compound & symmetry & case & theory & remark & result & experiment \\
\hline
ZnY3 & No. 123 & neutral interstitial O atom, 32-atom cell, Y-rich & DFT-HSE06 & doubtful: it includes the strain energy of another functional's geometry & defect formation energy -5.9 eV & - \\
Ti3TaIn2 & P4/mmm & (110) surface, 4.6 Å film & DFT-HSE06 & - & density of states within about 0.2 eV of the Fermi energy 0.895 states/eV per atom & - \\
Rh2SmSi2 & No. 69 & - & DFT-PBEsol & - & lattice constant a 5.721 Å; b 5.722 Å; lattice constant c 10.11 Å; D_calc 8.279 g/cm³; mean nearest-neighbour distance 2.531 Å; Sm–neighbour distance averaged over the 16 closest atoms 3.183 Å & - \\
AlGa3P3As & No. 25 & Te replacing P (site 3 of 6), 1 in 12 & DFT-HSE06 & - & substitutional energy 1.7 eV & - \\
ZnAg3Sc2Mg2 & No. 115 & neutral Sc vacancy, 32-atom cell, from the pure elements & DFT-HSE06 & doubtful: it includes the strain energy of another functional's geometry & defect formation energy 2.0 eV & - \\
Ta2MgO6 & No. 136 & Pt replacing Mg, 1 in 4 & r2SCAN+rVV10 & - & theoretical largest energy gap near the Fermi level 0.991 eV; theoretical ε(lowest unoccupied) − ε(highest occupied) 0.991 eV & Ta2MgO6 (P42/mnm): optical gap = 4.28 eV (at an unstated temperature, from the absorption edge in transmission, on a single crystal) \\
Mn2CdBr6 & - & atomically thin sheet & DFT-r2SCAN & - & valence band maximum below the vacuum level 6.5 eV & - \\
CdAg2GeS4 & No. 31 & Bi replacing Ge, 1 in 4 & DFT-PBEsol & - & total spin moment ms of the cell 0.980 μB; maximum local spin moment 0.140 μB & - \\